| Formula | Symmetry | System | Method | Remark | Result | measured |
|---|---|---|---|---|---|---|
| LaFe3Si2 | P6/mmm | spins alternating (0001) planes | PBE | - | near-Fermi-level density of states (DOS, window half-width ≈ 0.4 eV) 0.930 states/eV per atom; maximum spin magnetic moment on a single atom 1.583 μ_B; E − E_FM (reference started ferromagnetic) -20.36 meV per Fe atom | - |
| Pt2NiCu9 | P4/mmm | sheared by +1.2% between the [001] and [100] axes | PBE | - | theoretical bandgap 0.0 eV | - |
| LaHg2 | P6/mmm | - | PBE | - | near-Fermi-level density of states (DOS, window half-width ≈ 0.2 eV) 0.765 states/eV per atom; mean magnitude of the group velocity on the Fermi surface 5.057 10⁵ m/s | - |
| ordered W0.5Mo0.5S2 | P-6m2 | -3% isotropic strain within the (0001) plane | GFN1-xTB (tight binding) | doubtful: it relaxed to a cell whose proportions differ from the given one's by over 8% | CBM effective mass 1.00 m0 | - |
| Li2Bi2Se3S | Imm2 | - | LDA | - | crystallographic density D_x 6.472 g/cc; average nearest-neighbor distance 2.734 Å; lattice parameter a 5.615 Å; cell parameter along the b axis 5.699 Å; c-axis length 11.24 Å; mean distance between the lithium site and the 6 closest atoms 2.805 Å | - |
| KScTi2O6 | I-42m | - | r²SCAN | doubtful: it includes the strain energy of another functional's geometry | ΔE_f -3.2 eV per atom | - |
| KNi2Se2 | I4/mmm | - | r²SCAN | without LO-TO splitting | ω_max(Γ) 226 cm⁻¹ | - |
| Hf2Zr2C3N | R-3m | +2.4% (0001) biaxial strain, out-of-plane dimension fixed | PBE | - | near-Fermi-level density of states (DOS, window half-width ≈ 0.2 eV) 0.168 states/eV per atom; E(ε) − E(0) 25.00 meV/atom; half-trace of the in-plane stress tensor (compression negative) 12.66 GPa | - |
| MgHg2ZnSe4 | Pmm2 | - | PBEsol | - | ΔE_f -0.6 eV per atom | - |
| Co2PtAl | Pmmm | - | PET-OMat-S (machine-learned potential) | - | ΔE_f -0.3 eV per atom | - |
| ScTaB2 | Pmn21 | -1.5% uniaxial strain along [010] | AM05 | - | near-Fermi-level density of states (DOS, window half-width ≈ 0.2 eV) 0.510 states/eV per atom | - |
| Ca4SbBiO | I4mm | - | PBE | - | lowest ω_opt(Γ) (< 0 if imaginary) 65.58 cm⁻¹ | - |
| NbWSe4 | - | 2D form, isotropic in-plane strain of +1% | PBEsol | - | near-Fermi-level density of states (DOS, window half-width ≈ 0.2 eV) 0.556 states/eV per atom; E(ε) − E(0) 2.076 meV/atom; mean in-plane stress (σ_xx + σ_yy)/2 (negative in compression) 1.224 N/m | - |
| ordered In0.75Ga0.25Sb | P-43m | - | PBEsol | - | ΔE_f -0.1 eV per atom | - |
| NbTa2 | P-3m1 | - | PET-OMat-S (machine-learned potential) | - | atomic volume 18 A^3/atom | - |
| trigonal Te | - | under 1.5 GPa | SevenNet-l3i5+D3(BJ) (machine-learned potential) | doubtful | atomic volume 30 A^3/atom | Te (P3121) at ambient pressure: volume = 33.94 Å³/atom (diffraction) |